First-principles data

Calculations on the rock-salt RbBr (001) surface (slab thickness = 6.8 Å) with SCAN yield an E_vac − E_VBM of 6.13 eV. With optB86b-vdW, we obtain for a two-dimensional (2D) nanosheet of α-GeS (N = 4 layers) an E_vac − E_VBM of 5.04 eV. In the lab, GeS (orthorhombic (GeS-type, Pnma)) shows an ionisation energy of 5.7 eV (photoemission).